Computed values

triclinic AgAlP2Se5S (P1) | SevenNet-0+D3(BJ) (machine-learned potential) | volume per atom 22.1 Å³/atom
orthorhombic Y3Cu2 (Cmmm) | HSE06 hybrid DFT | volume per atom 24.6 Å³/atom
monoclinic lanthanum orthoniobate, +2% biaxial strain in (010), no Poisson relaxation | HSE06 hybrid DFT | calculated direct band gap 5.367 eV; vs measured: unstrained LaNbO4 (monoclinic fergusonite, C2/c): band gap = 4.35 eV (powder, UV-vis diffuse reflectance)
orthorhombic ScZrNi2 (Amm2) | DFT (PBEsol) | minimum optical phonon frequency ω_min at the Γ point (imaginary modes negative) 143.8 cm⁻¹
tetragonal BeCd4S5 (I-4), external pressure of 2 GPa | r2SCAN meta-GGA | minimum optical phonon frequency ω_min at the Γ point (imaginary modes negative) 61.30 cm⁻¹ | one-third of the trace of the high-frequency dielectric tensor 5.456 | long-wavelength index of refraction (isotropic average) 2.336 | double refraction (ne − no) 0.010
tetragonal SrAg2S2 (I41/amd), uniaxial strain ε = -1% along [110] | LAK | calculated direct band gap 2.685 eV
tetragonal Ca2AuAl7 (P4mm) | r2SCAN meta-GGA | resistivity ρ at 300 K 15.0 μΩ cm
tetragonal barium disulfide (I4/mcm), biaxial ε∥ = +1.5%, (001) plane | r2SCAN meta-GGA | unit cell dimension a 6.458 Å | unit-cell edge length c 8.128 Å | crystallographic density Dx 3.946 g/cm³ | average distance from each atom to its closest neighbor 2.504 Å | shortest S nearest-neighbour distance 2.109 Å | longest S–neighbour distance in the first coordination sphere 2.109 Å; vs measured: unstrained BaS2 (YbS2 type, C2/c): density = 3.84 g/cm³ (single crystal, X-ray density, X-ray diffraction)
hexagonal lanthanum aluminum germanide (P-6m2) | HSE06 hybrid DFT | volume per atom 23.4 Å³/atom; vs measured: LaAlGe (I41md): volume = 23.23 Å³/atom (diffraction)
orthorhombic BaAg2SnS4 (I222) | MACE-MPA-0 (machine-learned potential) | volume per atom 26.0 Å³/atom; vs measured: volume = 24.78 Å³/atom (diffraction)
tetragonal AlGa2PAs2 (I-4m2) | HSE06 hybrid DFT | calculated direct band gap 2.208 eV
triclinic Sc4AlIn3O12 (P-1) | HSE06 hybrid DFT (remark: doubtful: the cell and its end members may not have kept one structure) | formation energy referenced to the Pnma phases of ScAlO3 and ScInO3 20.23 meV atom⁻¹
SrLaZn2Sb2 (P-3m1) | DFT (PBEsol) | volume per atom 26.2 Å³/atom
tetragonal Ba2LaTaO6 (I4/m) | HSE06 hybrid DFT | calculated direct band gap 5.231 eV
IrGaAl2 (Cmcm) | DFT (PBEsol) | volume per atom 15.2 Å³/atom
tetragonal AuCuInGaSe4 (I-4) | PET-OMat-S (machine-learned potential) | bulk modulus B0 55 GPa
tetragonal AgMg2GaO4 (I-42m) | vdW-DF-cx | volume per atom 13.0 Å³/atom
hexagonal LiCaP (P63/mmc) | M11-L | directionally averaged hole effective mass (harmonic mean) 0.404 m_0
Ga3AlP2Sb2 (R3m) | DFT (PBEsol) (remark: without LO-TO splitting) | highest optical phonon frequency at Γ 426 cm⁻¹
tetragonal CuTlTe2 (I-42d), biaxial ε∥ = -1.5%, (001) plane | r2SCAN meta-GGA | volume per atom 31.1 Å³/atom
C15 TaCr2, uniaxial strain ε = +1% along [111] | rev-vdW-DF2 | electronic DOS in a window of about ±0.2 eV centered on the Fermi energy 1.034 states/eV per atom
monoclinic AgSbTe (C2/m) | PET-OMat-S (machine-learned potential) (remark: without LO-TO splitting) | highest optical phonon frequency at Γ 161 cm⁻¹
tetragonal SrCoSi (P4/nmm) | DFT (PBEsol) | formation enthalpy -0.52 eV per atom
LuAuGe (P63mc), -1% uniaxial strain along [1-100] | DFT (PBEsol) | average Poisson strain 0.373 %